With PBE, we obtain for ordered Ga0.4Al0.6As (No. 119) (+1.6% biaxial strain in (001), no Poisson relaxation) a m_e* of 0.06 m_e. With r2SCAN+SOC, we obtain for rock-salt lead sulfide a volume per atom of 26 Å^3/atom. When PbS (Fm-3m) is measured, the volume is 25.86 Å³/atom (120 K, diffraction).